HSE06 run on V13Mo3 (space group Amm2), neutral Vac_V center (site 3 of 7), 32-atom cell finished: density of states within about 0.4 eV of the Fermi level = 0.989 states/eV per atom
HISS run on RbAmCO5 (space group P6_3/mmc) finished: largest spin moment on one atom = 3.454 μB
HSE06 run on Mg15Rh3CuHg2 (space group C2/m) finished: density of states within about 0.4 eV of the Fermi level = 0.377 states/eV per atom, energy of mixing from Mg5RhCu and Mg5RhHg in the P4/mmm structure = 4.749 meV/atom
r²SCAN run on CaTi2O4-type Fe3O4, Mo_Fe center (site 1 of 2), 1 in 18 (remark: not the ground state; doubtful: the average over energy may be far from the value at the Fermi level itself, and can even change the other way) finished: density of states within about 0.4 eV of the Fermi level = 0.348 states/eV per atom, spin polarisation near the Fermi level = -86.09 %
rev-vdW-DF2 run on Ta2CSeTe (space group P3m1), Si_C center, 1 in 7 finished: density of states within about 0.4 eV of the Fermi level = 0.276 states/eV per atom
PBEsol run on Ir2In3 (space group P-3m1), (0001) facet, 22.0 Å film finished: density of states within about 0.2 eV of the Fermi level = 0.559 states/eV per atom
HSE06 run on zinc-blende CdTe (space group F-43m), W_Cd center, 1 in 16 (remark: doubtful: it includes the strain energy of another functional's geometry) finished: substitution energy = 5.4 eV
PBEsol run on Ca3PtGa3Sn2 (space group P31m) finished: density of states within about 0.4 eV of the Fermi level = 0.380 states/eV per atom
PBEsol run on Ru3Rh2Co7 (space group P3m1) finished: elastic constant C13 = 145.7 GPa, elastic constant C33 = 452.2 GPa, elastic constant C44 = 108.8 GPa, largest spin moment on one atom = 1.736 μB, Poisson's ratio (Hill average) = 0.288
MACE-MPA-0 (machine-learned potential) run on B2 NpAs finished: volume = 21 Å³/atom [lab value: NpAs (Fm-3m): volume 24.67 Å³/atom (diffraction)]
optB86b-vdW run on Pt5AgSi (space group P4/mmm), Al_Si center, 1 in 4 finished: density of states within about 0.4 eV of the Fermi level = 0.743 states/eV per atom
PBEsol run on SnGe (space group P6_3/mmc) finished: volume = 29 Å³/atom
PBEsol run on Tl2RuCl2Br4 (space group C2/m), (110) facet, 17.0 Å film finished: density of states within about 0.2 eV of the Fermi level = 0.572 states/eV per atom, spin polarisation near the Fermi level = -90.22 %, largest spin moment on one atom = 1.195 μB
HSE06 run on Nb2Mn3Ge (space group P6_3/mmc) (remark: doubtful: the cells may be in different spin or electronic states, so their differences needn't come from the stated change) finished: density of states within about 0.4 eV of the Fermi level = 0.607 states/eV per atom, spin polarisation near the Fermi level = 13.06 %
AM05 run on LaIn, film, in (110) orientation,, about 14 Å thick finished: work function = 2.5 eV
r²SCAN run on BaAl2Sn2 (space group P4/nmm), (100) facet, 10.1 Å film finished: mean distance to the nearest neighbour = 2.925 Å, distance between the film's outermost nuclei = 7.797 Å, shortest distance between two atoms = 2.726 Å
r²SCAN run on delta-LiAlO2, Zn_Al center, 1 in 10 finished: net spin moment of the cell = 1 μB, largest spin moment on one atom = 0.194 μB
LDA run on Ti5In (space group Amm2), (010) facet, 4.4 Å film (remark: doubtful: it includes the strain energy of another functional's geometry) finished: surface energy = 1.9 J/m2
PET-MAD-S 1.6 (machine-learned potential) run on Y2SSe2 (space group C2/m) finished: volume = 28 Å³/atom
BLYP run on SrPdSb, film, in (11-20) orientation,, about 9 Å thick (on the ordered crystal's own axes), with P for the outermost Sb finished: work function = 2.7 eV
EAM (force field) run on Cu2Ni4Pd (space group Cm) finished: shear modulus (Hill average) = 61.18 GPa, Young's modulus (Hill average) = 160.6 GPa, highest zone-centre vibration of the computed cell = 269.2 cm⁻¹, energy of mixing from Cu2Pd5 and Cu2Ni5 in the C2/m structure = 27.66 meV/atom, Poisson's ratio (Hill average) = 0.312, longitudinal speed of sound in a polycrystal = 4.875 km/s
MS0 run on K3CuC4N4 (space group R3c), neutral N_C center (3-fold site), 24-atom cell finished: calculated widest gap near the Fermi level = 2.502 eV, calculated gap between filled and empty levels = 1.313 eV
HSE06 run on Ti3Mo2Zn (space group P4/mmm) (remark: doubtful: it includes the strain energy of another functional's geometry) finished: formation energy = -0.1 eV/atom
WC run on chalcopyrite AgGaS2 (space group I-42d) finished: calculated widest gap near the Fermi level = 0.959 eV, calculated gap between filled and empty levels = 0.959 eV [lab value: band gap 2.73 eV]